Computed values

HSE06 gives a 2D sheet of zirconium nitride bromide a calculated smallest direct gap of 3.149 eV.
HSE06 gives SnSi9 (I-4m2) a calculated smallest direct gap of 0.827 eV.
PW91 predicts that GeSi₂O₆ (#5) (+1.2% biaxial strain in the (001) plane) has a calculated smallest direct gap of 4.987 eV.
r²SCAN gives CsCl-type caesium auride a calculated smallest direct gap of 1.876 eV.
r²SCAN predicts that RbAlF4 (P4/mbm) has a calculated smallest direct gap of 8.327 eV.
HSE06@PBE predicts that Mg₂Zn₂STe₃ (#6) (+1.6% biaxial strain in the (001) plane, other dimensions held) has a calculated smallest direct gap of 1.352 eV.
PBE0@PBE gives diopside (calcium magnesium disilicate) (#15) (+1.5% uniaxial strain along [010]) a calculated smallest direct gap of 7.476 eV.
PBE0@PBE gives lithium beryllium silicate (#20) (-1% biaxial strain in the (001) plane) a calculated smallest direct gap of 8.441 eV.
PBEsol gives Mg2CdZn2O5 (R3m) (+3% uniaxial strain along [0001], other dimensions held) a calculated smallest direct gap of 0.532 eV.
HSE06@PBE gives tetragonal thallium indium telluride a calculated smallest direct gap of 1.100 eV.
GW (G0W0 from PBE) gives Zn₃H₄O₅ (#164) a calculated smallest direct gap of 3.498 eV.
WC gives TiSiC2 (P3m1) (-1.5% biaxial strain in the (0001) plane) a calculated smallest direct gap of 1.274 eV.
GFN1-xTB (tight binding) gives ordered W₀.₇₅Mo₀.₂₅Se₂ (#25) (+3% uniaxial strain along [010], other dimensions held) a calculated smallest direct gap of 1.484 eV.
HSE06 gives ordered MgTe₀.₂₅Se₀.₇₅ (#160) a calculated smallest direct gap of 2.371 eV.
HSE06@PBE predicts that ordered Mg₀.₂₅Zn₀.₇₅O (#156) has a calculated smallest direct gap of 2.878 eV. In experiments on Mg0.25Zn0.75O (alloy, wurtzite, P63mc), the band gap is 3.8 eV (film, 300 K, optical absorption).
HSE06 predicts that elpasolite cesium lithium lanthanum chloride (+2.25% shear strain between [001] and [110]) has a calculated smallest direct gap of 6.311 eV.